We ran HSE06 on the (010) surface plane of SrAuSbTe3 (#11) (d_slab = 11.0 Å) and found that its ionization potential is 4.96 eV.
We ran r2SCAN on a neutral Ti vacancy (V_Ti) (next to 12 Fe and 4 Ti) in Ti3Fe8Al (#156) (calculated in a cell of 36 atoms) (remark: doubtful) and found that its N(E) within ~0.4 eV of EF is 0.641 states/eV per atom, its spin polarization around the Fermi energy is -25.60 %, its total spin magnetic moment of the cell is 42.06 μB and its highest spin moment of any atom is 2.497 μB.
We ran PBEsol+DMFT on Fe2Ni5 (#166) and found that its maximum long-time d-shell magnetic moment in the paramagnetic phase is 1.806 μB and its max. instantaneous d moment is 2.378 μB.
We ran SevenNet-0 (machine-learned potential) on BaO6Cl2 (#43) and found that its ΔEf is -0.86 eV atom⁻¹. In the lab, BaO6Cl2 (phase not stated) shows a formation enthalpy of -755 kJ/mol.
When the (10-11) surface of Ti4C (R-3m) (7.7 Å film) is calculated with PBEsol, the calculated E_gap is 0.00 eV.
We ran PBEsol on a neutral C interstitial defect (C_i) in AuAgSb (#216) (supercell size: 24 atoms, reference: pure elements) and found that its formation energy is 5.33 eV.
When a neutral K vacancy (V_K) in CsK2ScP2O8 (#164) (calculated in a cell of 28 atoms) is calculated with PBEsol, the total spin magnetic moment of the cell is 1 μB and the highest spin moment of any atom is 0.118 μB.
We ran r2SCAN on MgPtGa3 (#107) and found that its ΔEf is -0.44 eV atom⁻¹.
When the (010) surface plane of MgMnBi2S4Br2 (#12) (d_slab = 7.8 Å) is calculated with HSE06 (remark: not the ground state), the magnetic moment per atom is 0.50 μB/atom.
When Ni2Nb4S8TeSe3 (#1) is calculated with r2SCAN+D3(BJ), the density is 5.101 g/cm3, the average nearest-neighbor distance is 2.352 Å, the lattice constant a is 6.368 Å, the lattice parameter b is 6.643 Å, the unit-cell edge length c is 9.174 Å and the avg. distance from Se to its 3 NNs is 2.521 Å.
When Sb substituting for Sn (site 2 of 4) in Pb2Sn4Se5Te (P3m1) (1 in 12) is calculated with HSE06, the calculated widest DOS gap near the Fermi level EF is 0.408 eV and the calculated energy gap between occupied and unoccupied states is 0.000 eV.
When the (10-10) surface of Ti3IrCo2 (P-3m1) (3.7 Å film) is calculated with r2SCAN (remark: doubtful), the specific surface energy is 2.59 J m-2.
We ran HSE06 on Ca3PtAl3Sn2 (#189) and found that its N(E) within ~0.2 eV of EF is 0.309 states/eV per atom.
When the (0001) surface plane of hexagonal YH3O3 (d_slab = 8.7 Å) is calculated with N12-SX, the CBM depth below vacuum is 1.05 eV.
When a neutral N vacancy (V_N) (site 8 of 8) in ZnN6 (#5) (calculated in a cell of 42 atoms) is calculated with r2SCAN+D3(BJ)-ATM, the total spin magnetic moment of the cell is 1 μB and the highest spin moment of any atom is 0.195 μB.
When the (11-20) surface plane of CaLa2P (#166) (d_slab = 6.0 Å) is calculated with vdW-DF-C09, the N(E) within ~0.2 eV of EF is 1.304 states/eV per atom.
When Co2IrCu2Al3 (Pmm2) is calculated with PET-OMat-S (machine-learned potential), the mean atomic volume is 12.5 A^3/atom.
We ran TM on Cd substituting for Si (Cd_Si) in zircon (ZrSiO4) (1-in-6 replacement) and found that its calculated widest DOS gap near the Fermi level EF is 2.868 eV and its calculated energy gap between occupied and unoccupied states is 0.749 eV. Experimentally, undoped ZrSiO4 (I41/amd) has a band gap of 7.1 eV (estimate from synchrotron-excited luminescence spectra).
When the (11-20) surface of MgHf2C (R3m) (4.9 Å film) is calculated with BEEF-vdW, the work function Φ is 3.59 eV.
When a neutral N vacancy (V_N) (site 6 of 6) in YSc4InN6 (#156) (calculated in a cell of 36 atoms) is calculated with HSE06, the calculated widest DOS gap near the Fermi level EF is 0.788 eV and the calculated energy gap between occupied and unoccupied states is 0.000 eV.
We ran HSE06 on Li2MgZrSeS3 (#6) (remark: doubtful: it includes the strain energy of another functional's geometry) and found that its E_mix (ref. Li2MgZrSe4 and Li2MgZrS4, both P2/m) is 10.97 meV/atom.
We ran r2SCAN on Cr substituting for Ta (Cr_Ta) in gamma′-TaCo3 (1-in-8 replacement) and found that its N(E) within ~0.4 eV of EF is 0.822 states/eV per atom.
When the (010) surface plane of InGaP2 (#8) (d_slab = 6.0 Å) is calculated with PBEsol, the calculated direct band gap is 0.699 eV. As measured, bulk Ga0.5In0.5P (alloy, F-43m) has a band gap of 1.85 eV (direct).
When a neutral V-on-Ca antisite in Ca2VO3 (Immm) (36-atom cell) is calculated with LDA, the total spin magnetic moment of the cell is 3 μB and the highest spin moment of any atom is 2.813 μB.
When Ta4NiPt3Si4 (#215) is calculated with SCAN, the calculated E_gap is 0.00 eV.
When a (101)-oriented slab of FeAu4 (~8 Å slab cut parallel to the {551} planes of the cubic parent structure) is calculated with LDA, the N(E) within ~0.2 eV of EF is 0.653 states/eV per atom, the spin polarization around the Fermi energy is -47.33 % and the highest spin moment of any atom is 2.999 μB.
We ran HISS on a (11-20)-oriented slab of CaPtAl2 (≈9-Å-thick layer with the outermost Al substituted by Ga, indices in the ordered crystal's lattice basis) and found that its N(E) within ~0.2 eV of EF is 0.375 states/eV per atom.
We ran TPSS on a sheet of In2S3 (Cm) (1 layer) (remark: doubtful) and found that its CBM depth below vacuum is 4.92 eV.
When YMn3Al4O12 (#204) is calculated with DD-RSH-CAM (remark: not the ground state), the highest spin moment of any atom is 3.647 μB.
When the (001) surface plane of Y6AuAg5 (#10) (d_slab = 7.6 Å) is calculated with HSE06 (remark: doubtful), the N(E) within ~0.2 eV of EF is 0.751 states/eV per atom.
When W substituting for Pd (site 2 of 2) in TiAl3-type Pd3In (I4/mmm) (1 in 24) is calculated with HSE06 (remark: doubtful: it includes the strain energy of another functional's geometry), the substitution energy is 2.67 eV.
When Al substituting for Ni (Al_Ni) in NiAgCu2 (#123) (1-in-8 replacement) is calculated with r2SCAN, the lattice constant a is 2.697 Å, the unit-cell edge length c is 7.002 Å, the average distance from the dopant site to its 12 nearest neighbors is 2.557 Å and the volumetric strain based on volume per atom is 0.916 %.